DFT results

With SCAN, we obtain for vanadium-site bismuth (Bi_{V}) in rutile vanadium dioxide (dopant: Bi, 25%) a density of states within about 0.4 eV of the Fermi level of 0.288 states/eV per atom, a spin polarisation near the Fermi level of 86.05 %, a net spin moment of the cell of 2.04 μB and a largest spin moment on one atom of 0.944 μB. With LDA, we obtain for a two-dimensional structure of copper gallium oxide (CuGaO2) in R3m (1-layer-thick film) (remark: doubtful: it includes the strain energy of another functional's geometry) an energy of formation of -1.27 eV per atom. With PBE, we obtain for wurtzite aluminum phosphide(10-10) in P63mc (13.5 Å slab) a surface energy of 0.79 J/m². With TPSS, we obtain for Ti3AlCrN5 in Cm a net moment of 0.12 μB per atom. With PBEsol, we obtain for WOS in Cmmm a lattice constant a of 6.915 Å, a lattice constant b of 8.407 Å, a lattice constant c of 2.916 Å, a density of 9.085 g/cm³, a mean distance to the nearest neighbour of 2.119 Å and a shortest distance between two atoms of 1.992 Å. With r²SCAN, we obtain for MgCd2Zn2HgO6 in Cm (remark: doubtful: it includes the strain energy of another functional's geometry) an energy of mixing from MgCd2Zn3O6 and MgCd2Hg3O6 in the Cm structure of 1.086 meV/atom. With PBE+rVV10L, we obtain for BAlAsSb(11-20) in R3m (7.8 Å slab) (remark: doubtful: it includes the strain energy of another functional's geometry) a surface energy of 0.87 J/m². Calculations on BaSrSnPbO6 in F-43m with MACE-MPA-0 (machine-learned potential) (remark: doubtful: the cell and its end members may not have kept one structure) yield an energy of mixing from Ba2SnPbO6 and Sr2SnPbO6 in the Fm-3m structure of 2.719 meV/atom. Experiment gives TiO2 (anatase, I41/amd) a smallest direct gap of 3.5 eV. Calculations on TiO2 in Pnma with optB88-vdW yield a calculated smallest direct gap of 3.300 eV. Experiment gives YAlO3 (Pnma) a bulk modulus of 200.4 GPa. With SevenNet-l3i5+D3(BJ) (machine-learned potential), we obtain for yttrium orthoaluminate (YAlO3) in Imma a bulk modulus of 194 GPa. Calculations on η-AuSn4(010) in Ccce (11.8 Å slab) with vdW-DF yield a surface energy of 0.38 J/m². With r²SCAN, we obtain for hafnium-site lead (Pb_{Hf}) in HfZrN2 in Pmma (dopant: Pb, 12.5%) a lattice constant a of 5.494 Å, a lattice constant b of 3.195 Å, a lattice constant c of 5.527 Å, a mean distance from the doped site to its 6 nearest neighbours of 2.515 Å and a change in volume per atom of 2.890 %. As measured, InGa3N4 (alloy, P63mc) has a band gap of 2.55 eV (film, 105 nm, 295 K, optical transmission). Calculations on InGa3N4 in Amm2 ((010) biaxial strain ε = -0.5% (a {110} plane of the underlying cubic structure)) with SCAN yield a calculated widest gap near the Fermi level of 0.997 eV and a calculated gap between filled and empty levels of 0.997 eV. Calculations on CoPdNi in P3m1 with PBE (remark: without LO-TO splitting) yield a top optical phonon of 262 cm⁻¹. Calculations on selenium-site arsenic (As_{Se}) in hafnium diselenide (HfSe2) in P-3m1 (biaxial ε_∥ = -0.5% on (0001), doping level 1/18) with PBEsol yield a calculated gap between filled and empty levels of 0.000 eV. With MACE-MPA-0 (machine-learned potential), we obtain for the (110) surface of MoGeSi in C2/m (6.0 Å film) a surface energy of 1.88 J/m². With r²SCAN, we obtain for LaTiAl4(11-20) in P6/mmm (4.5 Å slab) a surface energy of 1.24 J/m². Calculations on In3GaAlP4As in Cm with r²SCAN yield an energy of formation of -0.45 eV per atom. With PBEsol, we obtain for boron-site chlorine (Cl_{B}) in MgBC in P-6m2 (dopant: Cl, 25%) a mean distance from the doped site to its 3 nearest neighbours of 2.518 Å and a change in volume per atom of 24.51 %. Calculations on the (11-20) surface of Al2NP in P3m1 (3.5 Å film) with PBE yield a calculated smallest direct gap of 2.710 eV. With LDA, we obtain for a neutral Ni-on-B antisite (site 3 of 4) in FeCoNi2B4 in Pm (32-atom cell) (remark: doubtful: the average over energy may be far from the value at the Fermi level itself, and can even change the other way) a density of states within about 0.4 eV of the Fermi level of 0.480 states/eV per atom. With LDA, we obtain for PdSeS(010) in P21/c (11.5 Å slab) (remark: doubtful: it includes the strain energy of another functional's geometry) a surface energy of 0.76 J/m². Calculations on a neutral vacant tellurium site (Va_{Te}) in zinc orthotellurate (Zn3TeO6) in R3 (40 atoms per supercell, pure elements as reference) with PBE (remark: doubtful: it includes the strain energy of another functional's geometry) yield a defect formation energy of 11.22 eV. With PBE, we obtain for Li substituting for Mg in Mg2CoO4 in Fd-3m (1 in 8) (remark: doubtful) a calculated widest gap near the Fermi level of 0.328 eV and a calculated gap between filled and empty levels of 0.000 eV. Measurements on YTaO4 (P2/c) find a band gap of 5.1 eV (powder, absorption edge and luminescence excitation). With PBE0@PBE, we obtain for M'-type yttrium tantalate a calculated band gap of 6.65 eV. Calculations on a neutral vacant zinc site (Va_{Zn}) in Zn4TeSe3 in P-43m (32-atom simulation cell) with PBE (remark: doubtful: the moment doesn't fit the electron count, so bands are partly filled on this k-mesh) yield a net spin moment of the cell of 0.886 μB and a largest spin moment on one atom of 0.184 μB. As measured, Co (fcc, Fm-3m) has a work function of 5 eV. Calculations on a (111)-oriented surface of cobalt (Co) in Fm-3m (8.1 Å slab) with revPBE yield a work function of 4.84 eV. Measurements on SnSe (orthorhombic (GeS-type, Pnma)) find an electron affinity of 4.03 eV ((100) face, photoemission plus optical absorption). Calculations on the (001) surface of rock-salt SnSe in Fm-3m (12.0 Å film) with r²SCAN yield an electron affinity of 3.42 eV. Calculations on Bi substituting for Pt (site 2 of 2) in SnPtS2Se2 in P3m1 (25% Bi) with PBE+D3(BJ) yield a calculated gap between filled and empty levels of 0.000 eV. With r²SCAN, we obtain for Hf8C5 in R-3m (remark: doubtful: it includes the strain energy of another functional's geometry) an energy of formation of -0.94 eV per atom. With SCAN, we obtain for BaSrTiPbO6 in Cm (remark: doubtful) a hole mass (harmonic mean over directions) of 2.180 m_e. With PBEsol, we obtain for a two-dimensional structure of VSnS4 a net moment of 0.12 μB per atom.